Computed values

compound & space group & system & method & remark & result & measured \\
\hline
KFeAlH$_{6}$ (potassium iron aluminum hydride) & P312 & - & HSE06 hybrid DFT & - & formation energy -0.20 eV atom⁻¹ & - \\
germanium disulfide (GeS$_{2}$) & I$\bar{4}$2d & +1% biaxial strain in the (100) plane & r2SCAN meta-GGA & - & elastic strain energy 0.936 meV atom⁻¹; average in-plane normal stress (+ tensile, − compressive) 0.597 GPa & - \\
In2PbCl2Br2 & C2/m & -1.2% biaxial strain in the (001) plane & rVV10 & - & volume 33.4 A^3/atom & - \\
wurtzite CdSe & P63mc & -2.4% uniaxial strain along [1-100] & r2SCAN meta-GGA & - & volume 28.7 A^3/atom & unstrained CdSe (P63mc): volume 28.05 Å³/atom (diffraction) \\
VSn2S4Se2 & Cm & spins ferromagnetic & r²SCAN+D3(BJ) & - & volume 22.9 A^3/atom & - \\
Cu$_{3}$GeO$_{4}$ & I$\bar{4}$2m & - & HSE06 hybrid DFT & - & largest local magnetic moment (spin contribution) 0.628 μ_B & - \\
C$_{3}$H$_{3}$BrO$_{2}$ & Cmc2$_{1}$ & at 4 GPa & PBEsol+D4 & - & volume 9.6 A^3/atom & C3H3BrO2 (Cmc21) at ambient pressure: volume 12.01 Å³/atom (100 K, diffraction) \\
1T-HfS2 & P-3m1 & - & optB88-vdW & - & calculated minimum direct band gap 1.914 eV & - \\
CsHgTlCl6 & P312 & - & BLYP & doubtful & direction-averaged hole mass m$_{h}$ (harmonic mean) 4.839 mₑ & - \\
MnFe$_{3}$Si$_{4}$ (manganese iron silicide) & R3 & +0.8% biaxial strain in the (0001) plane & r2SCAN meta-GGA & - & mean density of states in a window of roughly ±0.2 eV centred on E$_{F}$ 0.574 states/eV per atom; spin polarization P close to the Fermi level -78.19 %; largest local magnetic moment (spin contribution) 1.987 μ_B & - \\
Be$_{2}$ZnSe$_{3}$ (beryllium zinc selenide) & Cc & - & DFT (PBEsol) & - & volume 18.6 A^3/atom & - \\
MnPbSb2O8 & Cmmm & - & r²SCAN+rVV10 & - & formation energy -1.55 eV atom⁻¹ & - \\
KGeBiI$_{6}$ & P312 & - & HSE06 hybrid DFT & - & electron effective mass m* 0.53 mₑ & - \\
CClN & Pmmn & - & PBEsol+D3(BJ) & - & softest optical mode frequency at q = 0 (negative if unstable) 68.80 1/cm & - \\
intermetallic Co$_{4}$PtAl$_{5}$ & P4/mmm & - & HSE06 hybrid DFT & - & calculated bandgap energy 0.00 eV & - \\
Sc2CuGe3 & P-6m2 & - & PET-OMAD-S (machine-learned potential) & - & softest optical mode frequency at q = 0 (negative if unstable) -51.60 1/cm & - \\